First-principles data

PbTe (P63/mmc), -1.6% uniaxial strain along [11-20]; LDA; energy difference ΔE with respect to the unstrained lattice 0.744 meV per atom; uniaxial stress σ (positive in tension) -0.514 GPa
ordered Sr0.25Ca0.75S (P4/mmm, no. 123), -0.75% strain applied along the [110] axis; HSE06; calculated VBM–CBM gap 3.40 eV
zinc monosulfide (ZnS) (P3m1, no. 156), +2% (11-20) biaxial strain; Stillinger-Weber (force field); energy difference ΔE with respect to the unstrained lattice 4.682 meV per atom; half-trace of the in-plane stress tensor (compression negative) 1.883 GPa
Ca2CdF2Se2 (P-4m2, no. 115); LDA; shear modulus (VRH average) 32.04 GPa; Young's modulus (Voigt–Reuss–Hill average) 83.36 GPa; elastic constant C11 132.0 GPa; elastic constant C12 30.18 GPa; elastic constant C13 49.44 GPa
HfNi4Si4Ta (Cmmm, no. 65), under 5 GPa; PET-OMAD-S (machine-learned potential); cell volume per atom 12.6 Å³/atom
CdLiNaO2 (C2/m, no. 12), +2.25% (001) biaxial strain; HSE06; calculated direct band gap 2.397 eV; energy difference ΔE with respect to the unstrained lattice 5.185 meV per atom; half-trace of the in-plane stress tensor (compression negative) 2.753 GPa
AgInMn2Te4 (I-42m, no. 121); PBEsol (remark: without LO-TO splitting); highest phonon wavenumber at q = 0 (without LO–TO splitting) 202 cm⁻¹
PtRh2V (P4/mmm, no. 123); PBEsol (remark: doubtful: the average over energy may be far from the value at the Fermi level itself, and can even change the other way); density of states within about 0.2 eV of the Fermi energy 1.033 states/eV per atom
Fe3Pt8Ru (C2/m, no. 12); AM05 (remark: not the ground state); magnetic moment per atom 0.91 μ_B/atom
AlMo5 (Cmmm, no. 65); r2SCAN; cell volume per atom 15.4 Å³/atom
bismuth antimonate (BiSbO4) (I41/a, no. 88); PET-OMat-S+D3(BJ) (machine-learned potential); max. Γ phonon freq. (computed cell) 689.9 cm⁻¹
Ba2CuF2O2 (I4/mmm, no. 139), [110], [001] shear strain component = +3.6%; optB88-vdW; density of states within about 0.2 eV of the Fermi energy 0.107 states/eV per atom
AlInS3 (C2/m, no. 12); LDA; CBM effective mass 0.53 mₑ
Mo2S7SeW2 (P3m1, no. 156); TM; calculated direct band gap 1.268 eV
BaBiNaO6W (F-43m, no. 216); WC; calculated direct band gap 1.813 eV
CsF6RbSn2 (Pm, no. 6), with the lattice vectors of CsRbGe2F6; evGW@r²SCAN; calculated VBM–CBM gap 4.83 eV
Cr3Si-type PtV3, +2.4% (001) biaxial strain; HSE06; cell volume per atom 14.0 Å³/atom [observed: unstrained PtV3 (Pm-3n): volume 13.89 Å³/atom (diffraction)]
Cs3NaMoWO8 (P3m1); r2SCAN; unit cell dimension a 6.349 angstrom; length of lattice vector c 8.246 angstrom; mass per unit volume 4.784 g cm⁻³; ⟨d_NN⟩ 2.093 angstrom; shortest Mo–neighbor distance in the first coordination shell 1.754 angstrom; maximum distance from Mo to its first-shell neighbors 1.779 angstrom
CdNbPt2 (P4/mmm, no. 123); HSE06; density of states within about 0.2 eV of the Fermi energy 0.291 states/eV per atom; mean carrier speed at the Fermi energy 8.054 10⁵ m/s
AgCuIn2Te4 (I-42m); PET-OMat-S (machine-learned potential); wavenumber of the lowest-lying optical phonon at the Brillouin zone centre (negative if imaginary) 36.31 cm⁻¹; isotropic average of the lattice thermal conductivity tensor at 300 K 2.985 W/mK; basal-plane (⊥ c) lattice thermal conductivity at T = 300 K 3.068 W/mK; lattice thermal conductivity parallel to c (300 K) 2.819 W/mK; Tr(κ_L)/3 at 300 K with zero isotopic mass variance 2.999 W/mK
Rh2ZnAl (P4/mmm); r2SCAN; wavenumber of the lowest-lying optical phonon at the Brillouin zone centre (negative if imaginary) 140.5 cm⁻¹
ordered Mg0.5Zn0.5O (I41/amd, no. 141); SevenNet-0 (machine-learned potential); E_form -2.04 eV atom⁻¹
CHf2 (P-3m1, no. 164); BEEF-vdW (remark: without LO-TO splitting); highest phonon wavenumber at q = 0 (without LO–TO splitting) 555 cm⁻¹
C5NV3Zr3 (P4/mmm, no. 123); r2SCAN; E_form -0.73 eV atom⁻¹